Simulation summary

GGA-PBE run on manganese silicon nitride (Pna2_1, no. 33), applied [100]–[001] shear of +4.5% finished: computed lowest direct band-gap energy E_dir = 1.652 eV
SevenNet-0 (machine-learned potential) run on Lu2YN3 (Immm, no. 71) (remark: without LO-TO splitting) finished: highest-frequency Γ mode without LO–TO splitting = 481 cm⁻¹
GGA-PBE run on H2InCrO4 (Pm, no. 6) finished: mean atomic volume = 9.2 Å³/atom
HSE03 run on YAgO2 (P6_3/mmc, no. 194) finished: computed lowest direct band-gap energy E_dir = 4.009 eV
revPBE run on B1 magnesium oxide (remark: doubtful: it includes the strain energy of another functional's geometry) finished: structural energy difference relative to the R-3m form = -58.67 meV per atom
GFN1-xTB (tight binding) run on willemite-II silicon nitride (I-43d, no. 220), biaxially strained by -1% in the (111) plane finished: strain energy = 2.855 meV per atom, average in-plane stress (tensile positive) = -4.439 GPa
AM05 run on LaScN2 (P4/mmm) (remark: doubtful) finished: mean density of states in a window of roughly ±0.2 eV centred on E_F = 0.137 states/eV per atom
MS2 run on rutile tungsten dioxide (P4_2/mnm, no. 136) finished: mean density of states in a window of roughly ±0.2 eV centred on E_F = 0.289 states/eV per atom
PBE+D3(BJ) run on ordered HfS0.5Se1.5 (P3m1, no. 156) finished: G_Hill = 27.26 GPa, E_Hill = 65.95 GPa, c11 = 127.7 GPa, c12 = 24.89 GPa, c13 = 8.98 GPa
GGA-PBEsol run on ordered SnS1.75Se0.25 (R3m, no. 160), ε_biax = +3.6% in the (0001) plane, all other strains zero finished: direction-averaged hole mass m_h (harmonic mean) = 0.822 m₀, strain energy = 17.17 meV per atom, average in-plane stress (tensile positive) = 3.070 GPa
DFT-LDA run on WMo2 (P-3m1, no. 164) finished: softest optical mode frequency at q = 0 (negative if unstable) = 178.4 cm⁻¹
EAM (force field) run on fluorite-type Al2Cu (Fm-3m, no. 225) finished: mean atomic volume = 17.0 Å³/atom [observed: Al2Cu (I4/mcm): volume = 14.96 Å³/atom (diffraction)]